DFT results

We ran DFT-LDA on Fe2PtNi (P2/m) and found that its volume is 11.8 Å³ per atom.
When CsGaOSe (Pmm2) is calculated with GGA-PBEsol, the volume is 25.0 Å³ per atom.
We ran GGA-PBEsol on Ag2CuIn (Pmm2) and found that its volume is 16.5 Å³ per atom.
When CuNbO₃ (R3̄c) (+2% isotropic strain within the (0001) plane) is calculated with SevenNet-l3i5+D3(BJ) (machine-learned potential), the volume is 11.4 Å³ per atom. Measurements on unstrained CuNbO3 (C2/m) find a volume of 13.54 Å³/atom (diffraction).
When Li₂FeTe₂ (P4̄m2) (-0.5% isotropic strain within the (001) plane) is calculated with GGA-PBE (remark: not the ground state), the volume is 25.8 Å³ per atom.
We ran GGA-PBEsol on ordered InP₀.₈₇₅As₀.₁₂₅ (Fmm2) and found that its volume is 25.8 Å³ per atom.
We ran PET-OMat-S (machine-learned potential) on Ag₂CeAs₂ (P3̄m1) and found that its volume is 22.3 Å³ per atom.
When HfSe2O6 (P21/c) is calculated with SevenNet-l3i5 (machine-learned potential), the volume is 16.8 Å³ per atom.
We ran r2SCAN meta-GGA on CuIn2SnO6 (P-6m2) (+0.5% biaxial strain in the (0001) plane) and found that its volume is 12.6 Å³ per atom.
When PbSi₄C₅ (R3m) (+0.5% [0001] uniaxial strain) is calculated with PET-OMat-S (machine-learned potential), the volume is 12.0 Å³ per atom.
When BaMnAu₂ (P4/mmm) (+0.5% isotropic strain within the (110) plane) is calculated with SevenNet-0 (machine-learned potential), the volume is 24.6 Å³ per atom.
When CSi₃O₈ (P3m1) is calculated with GGA-PBEsol, the volume is 15.2 Å³ per atom.
We ran rigid-ion Morse (force field) on alpha-cristobalite SiO₂ (P4₁2₁2) and found that its volume is 13.3 Å³ per atom. When it is measured, the volume is 14.27 Å³/atom (296 K, diffraction).
We ran r2SCAN meta-GGA on MgCd₂SSe₂ (P3̄m1) and found that its volume is 21.3 Å³ per atom.
We ran MACE-MPA-0 (machine-learned potential) on ordered Mg₀.₅Cd₀.₂₅Zn₀.₂₅O (Pm) and found that its volume is 13.3 Å³ per atom.
When AgCuSn (I4mm) (under an applied pressure of 16 GPa) is calculated with MACE-MPA-0 (machine-learned potential), the volume is 15.8 Å³ per atom.
We ran r2SCAN meta-GGA on Y₂In₃BN₆ (Cm) and found that its volume is 14.6 Å³ per atom.
We ran GGA-PBEsol on PbZnSTe (P4/mmm) (at 1.5 GPa) and found that its volume is 24.2 Å³ per atom.
When La₃PbN (Pm3̄m) (under an applied pressure of 1 GPa) is calculated with r2SCAN meta-GGA, the volume is 26.6 Å³ per atom.
We ran GFN1-xTB (tight binding) on rutile TiO2 (P42/mnm) (+2% uniaxial strain along [100]) and found that its volume is 9.3 Å³ per atom. Experiment gives unstrained TiO2 (P42/mnm) a volume of 10.41 Å³/atom (diffraction).
When GeSc₂Se₂Te₂ (Imm2) is calculated with PET-MAD-S 1.6+D3(BJ) (machine-learned potential), the volume is 26.2 Å³ per atom.
When TiSi (Cmmm) (+1.6% uniaxial strain along [001]) is calculated with DFT-LDA, the volume is 13.9 Å³ per atom.
We ran DFT-LDA on ordered Mg₀.₅Zn₀.₅SiO₃ (Cm) (+1.5% isotropic strain within the (100) plane) and found that its volume is 9.9 Å³ per atom.
We ran GGA-PBE on Ca₃TiCP₂ (P6̄m2) and found that its volume is 22.3 Å³ per atom.
When layered LiCoO2 (R-3m) (+0.5% uniaxial strain along [0001]) is calculated with vdW-DF-cx, the volume is 8.1 Å³ per atom. When unstrained LiCoO2 (R-3m) is measured, the volume is 8.06 Å³/atom (diffraction).
We ran PBE+D3(BJ) on GaTe (P6₃mc) and found that its volume is 29.9 Å³ per atom. In experiments on GaTe (C2/m), the volume is 29.94 Å³/atom (diffraction).
We ran GGA-PBE on MoC₂ (P6₂22) and found that its volume is 8.8 Å³ per atom.
When ordered Ta₀.₅Nb₀.₅As₀.₅P₀.₅ (Cm) (-2.25% isotropic strain within the (010) plane) is calculated with SevenNet-l3i5 (machine-learned potential), the volume is 16.6 Å³ per atom.
We ran GGA-PBEsol on ordered Ge₀.₈Si₀.₂ (C2/m) and found that its volume is 22.3 Å³ per atom.
When ordered Ti₀.₅Zr₀.₅S₂ (P3m1) (+1.5% [112̄0] uniaxial strain) is calculated with DFT-LDA, the volume is 19.8 Å³ per atom.
We ran GGA-PBE on Ta₄WC₅ (R3̄m) (+1.5% isotropic strain within the (0001) plane) and found that its volume is 11.3 Å³ per atom.
We ran GFN1-xTB (tight binding) on rock-salt PbTe (Fm-3m) (+2% biaxial strain in the (001) plane) and found that its volume is 31.4 Å³ per atom. Measurements on unstrained PbTe (Fm-3m) find a volume of 33.90 Å³/atom (diffraction).